BaIn3I5 (Cmcm) by hybrid DFT (HSE06) -> computed lowest direct bandgap 2.36 eV
K2YNpO6 (Fm-3m) by DFT (r2SCAN) -> computed lowest direct bandgap 1.42 eV
Li2TiTeO6 (P-31c) by hybrid DFT (HSE06) -> computed lowest direct bandgap 4.37 eV [experiment: Li2TiTeO6 (Pnn2): band gap = 3.67 eV]
GaO(OH) (P2_1/c) by hybrid DFT (HSE06) -> computed lowest direct bandgap 5.24 eV [experiment: GaO(OH) (Pnma): band gap = 4.9 eV (nanostructure, UV-vis absorption)]
Zn2TeSe (P-4m2) by HSE06+D3 -> computed lowest direct bandgap 2.03 eV, mass density 5.65 g/cm^3, energy relative to competing phases 24 meV atom⁻¹ [experiment: ZnSe0.5Te0.5 (alloy, F-43m): band gap = 2.12 eV]
Al2TeS2 (Cc) by hybrid DFT (HSE06) -> computed lowest direct bandgap 2.26 eV
ZnSnF6 (R-3) by hybrid DFT (HSE06) -> computed lowest direct bandgap 6.40 eV
ferruccite (NaBF4) by hybrid DFT (HSE06) -> computed lowest direct bandgap 10.84 eV